Simulation summary

According to r2SCAN, InAu2LaO4 in P-3c1 has a volume per atom of 16.3 Å³/atom. At the r2SCAN level, Rh4O3 in P321 shows a volume per atom of 11.8 Å³/atom. According to r2SCAN, MgFe3CuAs4 in P-43m has a volume per atom of 20.7 Å³/atom. According to r2SCAN, V2Sc2Ba3As2O5 in I4/mmm has a volume per atom of 18.0 Å³/atom. According to r²SCAN+U+rVV10, Cu8Ca3O11 in Pmmn has a volume per atom of 11.2 Å³/atom. At the r²SCAN+rVV10 level, PbAuInO5 in P-1 shows a volume per atom of 13.2 Å³/atom. At the r²SCAN+rVV10 level, CdMgGe in F-43m shows a volume per atom of 21.7 Å³/atom. At the r²SCAN+rVV10 level, AgNiPS4 in P-1 shows a volume per atom of 19.9 Å³/atom. According to r2SCAN, MgSmBa2N3 in P21 has a volume per atom of 19.6 Å³/atom. According to r2SCAN, Mg2ZnP2 in P3m1 has a volume per atom of 18.2 Å³/atom. At the r²SCAN+rVV10 level, MgB4O6F2 in P41212 shows a volume per atom of 8.6 Å³/atom. According to r2SCAN, FeCaO3 in Pnma has a volume per atom of 10.6 Å³/atom. At the r2SCAN level, ZrCu3O4 in P21/c shows a volume per atom of 11.8 Å³/atom. At the r2SCAN level, AuCu2CoReGe in Cm shows a volume per atom of 13.8 Å³/atom. At the r2SCAN level, W5Nb3Mg2 in P4/nmm shows a volume per atom of 17.8 Å³/atom. According to r2SCAN, AlNiBaSi2 in R3m has a volume per atom of 20.4 Å³/atom. According to r²SCAN+rVV10, Ta2O in P21/c (NSP calculation) has a volume per atom of 14.5 Å³/atom. According to r2SCAN, Mg5Si in P21/m has a volume per atom of 22.5 Å³/atom. As measured, TaKO3 (Pm-3m) has a volume of 12.69 Å³/atom (298 K, diffraction). At the r2SCAN level, cubic perovskite TaKO3 shows a volume per atom of 12.7 Å³/atom. When Li2S (Fm-3m) is measured, the volume is 15.62 Å³/atom (diffraction). At the r2SCAN level, antifluorite Li2S in Fm-3m shows a volume per atom of 15.4 Å³/atom. According to r2SCAN, Cu2NbHf in P4mm has a volume per atom of 15.8 Å³/atom. According to r²SCAN+rVV10, MoSnAu2S6 in P1 has a volume per atom of 22.1 Å³/atom. According to r²SCAN+U+rVV10, FeCsI3 in C2/c has a volume per atom of 38.6 Å³/atom. At the r²SCAN+U+rVV10 level, Bi2NiO5 in Pna21 shows a volume per atom of 12.5 Å³/atom.